Simulation summary

With DFT (r2SCAN), we obtain for orthorhombic Zr2ON2 (Fddd) an energy of formation of -2.22 eV per atom.
With hybrid DFT (HSE06), we obtain for tetragonal Lu3O4I (P4/mmm) a computed least direct gap of 2.73 eV and a density of 8.60 g/cm³.
Calculations on orthorhombic Ga2IrSc (Cmcm) with DFT (r2SCAN) yield an energy of formation of -0.79 eV per atom.
With hybrid DFT (HSE06), we obtain for tetragonal Pd3Na2Rb4H6 (I4/mmm) a computed least direct gap of 1.69 eV.
Calculations on MnCuP (Fddd) with r²SCAN+rVV10 yield a volume of 14.3 Å³ per atom.
With DFT (r2SCAN), we obtain for orthorhombic rubidium calcium chloride (Pnma) a net moment of 0.00 μB per atom.
Calculations on trigonal Mo2FeCsO8 (P-3m1) with r²SCAN+U yield a computed band gap of 2.91 eV.
Calculations on rhombohedral InAuPdGd (R-3m) with DFT (r2SCAN) yield a net moment of 0.00 μB per atom.
With DFT-PBE, we obtain for SnF4 (C2/c) a computed least direct gap of 4.17 eV.
With DFT (r2SCAN), we obtain for BaCu3AsS (P3m1) a net moment of 0.00 μB per atom.
Calculations on monoclinic strontium metavanadate (C2/m) (spin-restricted) with r²SCAN+rVV10 yield a volume of 12.8 Å³ per atom. In the lab, SrV2O6 (Pnma) shows a volume of 12.49 Å³/atom (diffraction).
With r²SCAN+rVV10, we obtain for chalcopyrite silver aluminium sulfide an energy of formation of -0.90 eV per atom.
With DFT (r2SCAN), we obtain for tetragonal Cu5Cs10O8 (I4/m) an energy of formation of -0.99 eV per atom.
Calculations on hexagonal V2TaH2 (P-6m2) with DFT (r2SCAN) yield a density of 9.45 g/cm³, an energy above competing phases of 103 meV/atom, a cohesive energy of 4.51 eV/atom and a states at Fermi level of 0.46 per eV per atom.
With DFT (r2SCAN), we obtain for hexagonal InPdCa (P-62m) a bulk modulus of 69 GPa.
With DFT (r2SCAN), we obtain for orthorhombic bismuth fluoride a density of 7.94 g/cm³, an energy above competing phases of -314 meV/atom and a cohesive energy of 3.84 eV/atom. In experiments on BiF3 (cubic, Fm-3m), the density is 8.3 g/cm³ (298 K). In experiments on BiF3 (phase not stated), the cohesive energy is 3.47 eV per atom (heats of formation).
Calculations on cubic Bi4Rh3Li3 (Fm-3m) with DFT (r2SCAN) yield a density of 6.09 g/cm³, an energy above competing phases of 369 meV/atom and a cohesive energy of 3.04 eV/atom.
With DFT (r2SCAN), we obtain for tetragonal TcP2O7 (I-42d) a density of 3.65 g/cm³, an energy above competing phases of 111 meV/atom and a cohesive energy of 5.32 eV/atom.
With hybrid DFT (HSE06), we obtain for monoclinic InTeBr (P2_1/c) a computed band gap of 2.52 eV.
With DFT (r2SCAN), we obtain for orthorhombic TiScLiO4 (Pmc2_1) a volume of 10.7 Å³ per atom.
Calculations on trigonal Lu2Cs3Cl9 (P-3m1) with DFT-PBE yield a volume of 34.0 Å³ per atom.
Calculations on hexagonal CaB2C6 (P6/mmm) with DFT (r2SCAN) yield a volume of 11.5 Å³ per atom.
With DFT (r2SCAN), we obtain for trigonal Ga2Co2Ge (P-3m1) a net moment of 0.00 μB per atom.
With r²SCAN+rVV10, we obtain for tetragonal Cs2Si2S5 (I-42m) an energy of formation of -1.18 eV per atom.
With r²SCAN+U, we obtain for BaHgCrF4 (I-4m2) a volume of 18.9 Å³ per atom.
Calculations on tetragonal ordered W0.5Mo0.5B (I4_1md) with DFT-PBE yield an energy of formation of -0.45 eV per atom.
Calculations on orthorhombic Mo2MnO4 (Cmcm) with r²SCAN+U yield an energy of formation of -1.91 eV per atom.
Calculations on hexagonal EuLiSb (P-6m2) with r²SCAN+rVV10 yield a density of 5.84 g/cm³, an energy above competing phases of 119 meV/atom, a cohesive energy of 3.27 eV/atom and a states at Fermi level of 0.56 per eV per atom.
With DFT (r2SCAN), we obtain for Fe4O5 (Cmcm) an energy of formation of -1.50 eV per atom.
With DFT-PBE, we obtain for cubic PdScLi2 (F-43m) a net moment of 0.00 μB per atom.
Calculations on hexagonal CdKAs (P6_3/mmc) with HSEsol yield a computed least direct gap of 0.48 eV, a density of 4.30 g/cm³ and an energy above competing phases of 34 meV/atom.
With G₀W₀@r²SCAN, we obtain for monoclinic Si5As3H (C2/m) a computed excess of the least direct gap over the band gap by G0W0, before the exciton of 0.03 eV.